DFT results

## ordered Sr<sub>0.5</sub>Ca<sub>0.5</sub>(110) surface (space group P4/mmm), d<sub>slab</sub> = 11.5 Å
PBE results
electron work function: 2.53 eV

## LaScYSbO<sub>6</sub> (space group R3)
PBE results
volume per atom: 15.0 Å3/atom

## YCI (space group C2/m), neutral C interstitial, 24-atom cell
LDA results
density of states within about 0.4 eV of the Fermi energy: 0.169 states/eV per atom

## Li<sub>4</sub>PCl(11-20) surface (space group R-3m), d<sub>slab</sub> = 10.5 Å
LAK results
ionization potential (IP): 4.26 eV

## ZnGeN<sub>2</sub>(11-20) surface (space group R3m), d<sub>slab</sub> = 6.4 Å
PET-OMat-S+D3(BJ) (machine-learned potential) results
surface energy γ: 1.52 J m⁻²

## LaAgF<sub>4</sub> (space group R-3m)
PBEsol+D3(BJ) results
softest optical mode frequency at q = 0 (negative if unstable): 46.18 1/cm

## IrNiSi<sub>2</sub>(010) surface (space group Pmc2<sub>1</sub>), d<sub>slab</sub> = 17.9 Å
LDA results
remark: doubtful: it includes the strain energy of another functional's geometry
surface energy γ: 3.25 J m⁻²

## diaspore (HAlO2) (space group Pnma), (010) surface, 5.7 Å film
PET-MAD-S 1.6 (machine-learned potential) results
surface energy γ: 1.59 J m⁻²
measured: HAlO2 (boehmite, Cmcm): mean surface energy = 0.5 J/m² (surface enthalpy)

## baddeleyite (ZrO<sub>2</sub>), (010)-oriented surface, d<sub>slab</sub> = 5.2 Å
HSE06@PBE results
EA: 1.34 eV
measured: ZrO2 (phase not stated): electron affinity = 2.4 eV

## Mo<sub>4</sub>S<sub>4</sub>SeTe<sub>3</sub> (space group P3m1), neutral sulfur vacancy (VS) (site 2 of 4), 36-atom simulation cell
r2SCAN+D3(BJ) results
avg. 1NN radial relaxation around the defect (+ outward, − inward): 0.046 Å
greatest distance moved by any host atom: 0.149 Å

## Cr3Si (space group Pm-3n), neutral Cr-on-Si antisite, 32-atom cell, Si-rich
LDA results
remark: doubtful: it includes the strain energy of another functional's geometry
energy of formation: 2.82 eV

## Hg<sub>2</sub>ZnSTe<sub>2</sub> (space group Imm2)
PBEsol results
softest optical mode frequency at q = 0 (negative if unstable): 14.49 1/cm

## LaCuOSe(100) surface (space group P4/nmm), d<sub>slab</sub> = 6.0 Å
RPBE results
ionization potential (IP): 3.02 eV

## strontium lanthanum ruthenium oxide (Sr2LaRuO6) (space group R-3)
optB88-vdW results
heat of formation: -2.76 eV atom⁻¹

## RbAgHfTe3 (space group P21/m), (010) surface, 8.3 Å film
HSEsol results
ionization potential (IP): 5.16 eV

## Cd3Hg3S3Te2Se (space group P31m)
PET-OMAD-S (machine-learned potential) results
Hill shear modulus: 13.41 GPa
Hill Young's modulus E<sub>H</sub>: 36.86 GPa
ω<sub>max</sub>(Γ) of the simulation cell: 260.1 1/cm
mixing energy relative to CdHgSTe and CdHgSSe in the P3m1 structure: -0.239 meV atom⁻¹
polycrystalline Poisson's ratio ν (Hill average): 0.374
longitudinal wave velocity of the polycrystalline aggregate: 3.174 km s⁻¹

## Co<sub>4</sub>HfZrSi<sub>4</sub>(010) surface (space group C2/m), d<sub>slab</sub> = 3.7 Å
r2SCAN results
average nearest-neighbor distance: 2.299 Å
geometric slab thickness excluding atomic radii: 2.458 Å
shortest interatomic distance: 2.201 Å

## WSnTeSe<sub>3</sub> (space group C2/m)
PET-OMAD-S (machine-learned potential) results
bulk modulus K: 27 GPa

## LiInTi<sub>2</sub>O<sub>6</sub> (space group R3), neutral titanium vacancy (VTi) (site 1 of 2), 40 atoms per supercell, pure elements as reference
PBEsol results
energy of formation: 15.08 eV

## LiMg<sub>2</sub>Pt(110) surface (space group Fm-3m), d<sub>slab</sub> = 11.3 Å
SevenNet-l3i5 (machine-learned potential) results
surface energy γ: 0.64 J m⁻²

## LiIr<sub>3</sub> (space group Imm2)
PBEsol results
volume per atom: 13.5 Å3/atom
measured: volume = 13.57 Å³/atom (diffraction)

## Co<sub>2</sub>HfSi<sub>2</sub>(100) surface (space group I4/mmm), d<sub>slab</sub> = 9.3 Å
r2SCAN results
electron work function: 4.64 eV

## SnPt3S3Se3Te2 (space group Pm)
r2SCAN results
remark: doubtful: it includes the strain energy of another functional's geometry
mixing energy relative to Pt<sub>4</sub>S<sub>3</sub>Se<sub>3</sub>Te<sub>2</sub> and Sn<sub>4</sub>S<sub>3</sub>Se<sub>3</sub>Te<sub>2</sub> in the Pm structure: 11.74 meV atom⁻¹

## WSeTe, selenium-site arsenic (AsSe) in a sheet, 1 in every 12 substituted
r2SCAN results
unit-cell edge length a: 3.445 Å
height difference Δz between the highest and lowest atoms: 3.460 Å
average distance from the dopant site to its 3 nearest neighbors: 2.518 Å
change in the in-plane area per atom: 0.610 %